Y2Zn6In (P-3m1); PET-MAD-S 1.6 (machine-learned potential); formation energy -0.4 eV per atom
monoclinic GdO₄Sr (Cm, no. 8), constrained to the SrLaO₄ lattice; PBEsol (remark: doubtful: the cells may be in different spin or electronic states, so their differences needn't come from the stated change; without LO-TO splitting); highest zone-center phonon frequency 1064 cm⁻¹
rhombohedral Al₂AsIn₂Sb₃ (R3m, no. 160); r²SCAN; formation energy -0.3 eV per atom
orthorhombic Al₃Cu₆MoTa₂ (Cmmm, no. 65); MACE-MPA-0 (machine-learned potential); volume 14 Å³ per atom
NaLiAl2Te4 (I-4); HSE06; formation energy -0.8 eV per atom
TiHf2B6 (P6/mmm); PBEsol; volume 9 Å³ per atom
tetragonal CaF₂ (calcium fluoride) (P4₂/mnm, no. 136); r²SCAN; volume 16 Å³ per atom [experimental value: CaF2 (Fm-3m): volume = 13.59 Å³/atom (diffraction)]
MgZn3Se2Te2 (Amm2); r²SCAN; calculated smallest direct gap 1.585 eV
tetragonal BPSi₂ (I-42d, no. 122); PBEsol; volume 15 Å³ per atom
chalcopyrite ZGP, -1% (001) biaxial strain; PBEsol (remark: without LO-TO splitting); highest zone-center phonon frequency 391 cm⁻¹ [experimental value: unstrained ZnGeP2 (I-42d): highest zone-centre phonon = 399 cm⁻¹ (optical phonon spectroscopy)]
LaCN2F (P21/m); r²SCAN; lattice constant a 5.399 Å; lattice constant b 3.984 Å; lattice constant c 6.475 Å; density 4.877 g/cm³; mean distance to the nearest neighbour 1.702 Å; β of the conventional cell 104.6 °
rhombohedral MoB₃ (molybdenum triboride) (R-3m, no. 166); PBEsol; volume 9 Å³ per atom
rhombohedral O₇Sb₂Sc₂Sr (R32, no. 155); PBEsol; mean electron effective mass 1.45 electron masses
trigonal SSn₆Te₅ (P-3m1, no. 164), -4.5% biaxial strain parallel to (10-10), zero out-of-plane strain; r2SCAN+SOC; energy relative to the unstrained cell 47.06 meV/atom; mean in-plane stress, positive in tension -5.901 GPa
tetragonal ordered BaZn₀.₅Cd₀.₅ (P4/mmm, no. 123); r²SCAN (remark: doubtful); resistivity times mean free path, ρλ (mean over directions) 15.69 10⁻¹⁶ Ω m²
monoclinic Cu₂In₂O₃S (Cm, no. 8); MACE-MPA-0+D3(BJ) (machine-learned potential); Poisson's ratio (Hill average) 0.360; longitudinal speed of sound in a polycrystal 4.538 km/s; transverse speed of sound in a polycrystal 2.124 km/s; elastic Debye temperature 291.1 K